With r²SCAN, we obtain for AgAlSnS₄ in I4̄ ((001)-plane biaxial strain: +1.6%) an energy difference ΔE with respect to the unstrained lattice of 1.125 meV atom⁻¹ and a mean biaxial stress (tension positive) of 0.466 GPa.

Calculations on ordered Mg₀.₂₅Hg₀.₂₅Zn₀.₂₅Cd₀.₂₅Te in Cm with GLLB-SC yield a harmonic average of the effective mass of holes over crystal directions of 0.230 m0.

With r²SCAN+D3(BJ)-ATM, we obtain for ordered In₀.₇₅Al₀.₂₅P₀.₇₅As₀.₂₅ in Amm2 ((010)-plane biaxial strain: -2.4%) a static εr of 11.6.

Calculations on TiTaMo₂ in Pmmm with HSE06 (remark: without LO-TO splitting) yield a highest Γ-point phonon frequency of 291 cm-1.

With r²SCAN, we obtain for Sn₂CP₄ in Aea2 a volume per atom of 25.9 Å^3/atom.

With PET-OMat-S (machine-learned potential), we obtain for Cu₂YBiO₆ in R3 a frequency of the lowest Γ-point optical mode (negative values denote imaginary frequencies) of 123.2 cm-1.

Calculations on MgCdPd₃Si in R3m with WC yield a N(E) within ~0.4 eV of EF of 0.282 states/eV per atom.

With LDA, we obtain for ZnSb in P1̄ a volume per atom of 24.4 Å^3/atom. When ZnSb (Pbca) is measured, the volume is 24.41 Å³/atom (diffraction).

Calculations on ordered Mg₀.₅Zn₀.₅ZrRh in Imma with vdW-DF3-opt1 yield a heat of formation of -0.53 eV/atom.

Calculations on BaPbHf2O6 in Cm with r²SCAN+rVV10 (remark: doubtful) yield a harmonic average of the effective mass of holes over crystal directions of 3.748 m0.

With PBEsol, we obtain for ordered Zr₀.₅Ti₀.₅NiGe in R3m a volume per atom of 15.5 Å^3/atom.

With HSE06, we obtain for ordered HfTa₀.₅Nb₀.₅Si₀.₂₅Ge₀.₇₅ in C2 a heat of formation of -0.72 eV/atom.

With HSE12s, we obtain for LaRuIrB2 in I-4m2 (on the lattice of LaRuCoB2) a calculated E_gap of 0.00 eV.

With PET-OMat-S (machine-learned potential), we obtain for Ca₂FeCo₃Si₄ in C222 a heat of formation of -0.59 eV/atom.

With SevenNet-0 (machine-learned potential), we obtain for Ta2Co3Ru3 in Fmmm a speed of sound (shear waves, polycrystal) of 2.030 km/s and a θD from elastic constants of 286.5 K.

Calculations on Ta₄Ni₅Ir₃ in C2/m with LDA yield a volume per atom of 13.4 Å^3/atom.